First-principles data

B3LYP gives Mg₃ZnO₄ (space group Cmmm, #65) a calculated direct band gap of 5.771 eV.
HISS gives KNa₂BiBr₆ (space group R3, #146) (biaxially strained by +0.8% in the (0001) plane) a calculated direct band gap of 4.899 eV, a strain energy Es of 0.324 meV/atom and an average in-plane stress (σxx + σyy)/2 (tensile > 0) of 0.188 GPa.
hybrid DFT (HSE06) predicts that GaAlAs2 (space group R-3m) has an E_form of -0.14 eV atom⁻¹.
DFT (r2SCAN) predicts that Fe₂AlV (space group Cmmm, #65) has a max. Γ phonon freq. (computed cell) of 430.8 cm⁻¹.
DFT (PBEsol) predicts that Rb2MgH4 (space group I4/mmm) (remark: without LO-TO splitting) has a maximum zone-center phonon frequency (no LO-TO splitting) of 1054 cm⁻¹.
DFT (PBEsol) gives BiTlF₆ (space group R-3, #148) ((10-10)-plane biaxial strain: +2.4%, cell clamped out of plane) a strain energy Es of 2.184 meV/atom and an average in-plane stress (σxx + σyy)/2 (tensile > 0) of 0.753 GPa.
vdW-DF3-opt1 gives YNi₂GeSb (space group I4mm, #107) a D(E) averaged from about 0.2 eV below to about 0.2 eV above EF of 0.464 states/eV per atom.
hybrid DFT (HSE06) gives HfPtZn (space group P-62m, #189) a calculated E_gap of 0.00 eV.
DFT (PBEsol) gives Ni₅GeSn (space group P4/mmm, #123) a wavenumber of the lowest-lying optical phonon at the Brillouin zone centre (negative if imaginary) of 114.5 cm⁻¹, a phonon-limited basal-plane resistivity at room temperature of 23.39 μΩ cm, a phonon-limited resistivity along the c axis at room temperature of 20.05 μΩ cm, an electron-phonon coupling strength λ of 0.156 and an electron MFP at room temperature of 9.481 nm.
hybrid DFT (HSE06) gives MoCr₇ (space group I4/mmm, #139) (biaxially strained by -1% in the (001) plane) (remark: without LO-TO splitting) a maximum zone-center phonon frequency (no LO-TO splitting) of 360 cm⁻¹.
evGW0@r²SCAN gives CdMg₄O₅ (space group I-4m2, #119) a calculated direct band gap of 3.925 eV.
MACE-MPA-0 (machine-learned potential) predicts that TaCo₂In (space group Fm-3m, #225) has a modulus of rigidity (Hill average) of 63.04 GPa, a Young's modulus E in the Hill approximation of 170.6 GPa, an elastic constant C11 of 226.2 GPa, an elastic constant C12 of 176.7 GPa, an elastic constant C44 of 115.5 GPa and an isotropic Poisson ratio (VRH) of 0.353.
r²SCAN+D3(BJ) predicts that Bi₂VSbO₈ (space group I-4, #82) has a cell volume per atom of 13.1 Å^3/atom.
PET-OMat-S+D3(BJ) (machine-learned potential) predicts that AgBS₂ (space group C2/c, #15) (biaxially strained by -3% in the (001) plane) has a cell volume per atom of 18.1 Å^3/atom.
vdW-DF-cx predicts that TlCl₂Br (space group Cm, #8) has an E_form of -0.87 eV atom⁻¹.
PET-OMAD-S (machine-learned potential) gives NbTa₂Mo (space group F-43m, #216) a modulus of rigidity (Hill average) of 36.67 GPa, a Young's modulus E in the Hill approximation of 103.2 GPa, an elastic constant C11 of 242.0 GPa, an elastic constant C12 of 158.8 GPa, an elastic constant C44 of 33.74 GPa and an isotropic Poisson ratio (VRH) of 0.408.
DFT (r2SCAN) gives CsKH₂I₄ (space group I422, #97) an electron effective mass of 0.72 mₑ.
DFT (PBEsol) predicts that MoTi₃N₄ (space group Pmmm, #47) has an E_form of -1.53 eV atom⁻¹.
DFT (r2SCAN) predicts that B2 PdCu (pressure: 12 GPa) has a cell volume per atom of 12.5 Å^3/atom. Experiment gives PdCu (Pm-3m) at ambient pressure a volume of 13.34 Å³/atom (diffraction).
PET-MAD-S 1.6 (machine-learned potential) predicts that Cd₇ZnS₈ (space group P3m1, #156) has a cell volume per atom of 24.6 Å^3/atom.
DFT (r2SCAN) predicts that Fe₅Sn (space group Cmmm, #65) (keeping the Fe₅Ge lattice) has a wavenumber of the lowest-lying optical phonon at the Brillouin zone centre (negative if imaginary) of 123.6 cm⁻¹.
hybrid DFT (HSE06) gives Pb2MgSnTe4 (space group R3m) (-1% biaxial strain in the (11-20) plane) a wavenumber of the lowest-lying optical phonon at the Brillouin zone centre (negative if imaginary) of 32.54 cm⁻¹.
DFT (PBEsol) predicts that Ta₃Mo₅ (space group P4/mmm, #123) (remark: without LO-TO splitting) has a maximum zone-center phonon frequency (no LO-TO splitting) of 271 cm⁻¹.
DFT (r2SCAN) gives MnCo₅As (space group P4/mmm, #123) (remark: doubtful: it relaxed to a cell whose proportions differ from the given one's by over 8%; without LO-TO splitting) a maximum zone-center phonon frequency (no LO-TO splitting) of 293 cm⁻¹.
SCAN+rVV10 gives LaYGaGe (space group C2, #5) a D(E) averaged from about 0.4 eV below to about 0.4 eV above EF of 0.673 states/eV per atom.
PBEsol+SOC gives CsPbCO₃F (space group P-6m2, #187) ((0001)-plane biaxial strain: +1.5%, cell clamped out of plane) a strain energy Es of 2.749 meV/atom and an average in-plane stress (σxx + σyy)/2 (tensile > 0) of 1.593 GPa.
r²SCAN+SOC predicts that TiVC (space group I4₁md, #109) has a D(E) averaged from about 0.4 eV below to about 0.4 eV above EF of 0.660 states/eV per atom.
DFT (r2SCAN) predicts that KCuCl₂ (space group R-3m, #166) (biaxially strained by +2% in the (0001) plane) (remark: without LO-TO splitting) has a maximum zone-center phonon frequency (no LO-TO splitting) of 411 cm⁻¹.
DFT (r2SCAN) predicts that Ag₃AsSe₄ (space group P-43m, #215) ((111)-plane biaxial strain: -2.4%, cell clamped out of plane) has a strain energy Es of 11.12 meV/atom and an average in-plane stress (σxx + σyy)/2 (tensile > 0) of -2.978 GPa.
rev-vdW-DF2 predicts that InAl₃PSb₃ (space group R3m, #160) has a hole effective mass (harmonic mean over directions) of 0.155 mₑ.
DFT (r2SCAN) gives NaLiS (space group F-43m, #216) an E_form of -1.34 eV atom⁻¹.
DFT (PBEsol) predicts that SrSnSe₂ (space group R-3m, #166) (remark: without LO-TO splitting) has a maximum zone-center phonon frequency (no LO-TO splitting) of 149 cm⁻¹.